Simulation summary

Crystal  Space group  Functional  Remark  Result  experiment
iron vanadium selenide (Fe$_{4}$VSe$_{5}$)  P2$_{1}$/c  r2SCAN+rVV10  the magnetic order is undecided  net magnetic moment 0.00 μB per atom  -
perovskite potassium nickel trifluoride  Pm-3m  HSE06  -  volume 13.1 Å³ per atom  -
NiAs-type IrTe  -  r²SCAN  -  net magnetic moment 0.00 μB per atom  -
Sr3Cr2O6  I4/mmm  r2SCAN+U  the magnetic order is undecided  largest atomic moment 2.30 μB; magnetisation 0.00 T; lead of parallel spins over the best other order -1 meV per magnetic atom  -
iron(II,III) oxide  R-3m  r²SCAN  -  volume 10.4 Å³ per atom  Fe3O4 (Fd-3m): volume 10.56 Å³/atom (diffraction)
LiFeGa$_{2}$Mo$_{2}$O$_{8}$  Cm  r2SCAN+U  -  formation energy -2.01 eV per atom  -
indium aluminum niobium selenide (InAlNbSe$_{5}$)  P-1  r2SCAN+rVV10  the magnetic order is undecided  largest atomic moment 0.56 μB; magnetisation 0.05 T; size of the spin polarisation at Fermi level 58 %  -
lanthanum iridium chloride (LaIrCl)  P-3m1  r²SCAN  -  net magnetic moment 0.00 μB per atom  -
yttrium zinc aluminum selenide (YZn$_{2}$AlSe$_{5}$)  R3m  HSE06  -  calculated least direct gap 1.11 eV; calculated band gap with spin-orbit coupling 0.98 eV  -
copper magnesium molybdenum nitride (CuMgMo$_{2}$N$_{3}$)  P-6m2  r²SCAN  -  formation energy -0.56 eV per atom  -
GeSi2Te5  C2/m  r2SCAN+rVV10  -  volume 32.2 Å³ per atom  -
cesium iron ruthenium oxide (Cs$_{3}$Fe$_{3}$Ru$_{4}$O$_{16}$)  P-43m  r2SCAN+U  -  gain of the lowest order found, collinear or not, over the try's own 0.0 meV per magnetic atom; gain of a non-collinear order with the crystal held 0.0 meV per magnetic atom; gain of a non-collinear order over the lowest collinear one 0.0 meV per magnetic atom; gain of a non-coplanar order over the lowest flat or collinear one 0.0 meV per magnetic atom; lead of the lowest order, collinear or not, over parallel spins 294 meV per magnetic atom; magnetisation with spins free to turn 0.07 T  -
lead dioxide  P4$_{2}$/nmc  r²SCAN  -  density 10.14 g/cm³; cohesive energy 3.74 eV/atom; states at Fermi level 0.017 per eV per atom  PbO2 (P42/mnm): cohesive energy 970.7 kJ/mol (298 K); PbO2 (plattnerite, P42/mnm): density 9.64 g/cm³
intermetallic Cs$_{5}$AuSn$_{4}$  R-3  r2SCANh  -  net magnetic moment 0.00 μB per atom  -
AlSnTaO6  P321  r2SCAN+rVV10  -  density 7.36 g/cm³; energy above competing phases 10 meV/atom  -
Mn3AlAs3  Cm  r2SCAN+rVV10  -  density 4.63 g/cm³; energy above competing phases 81 meV/atom; cohesive energy 3.72 eV/atom  -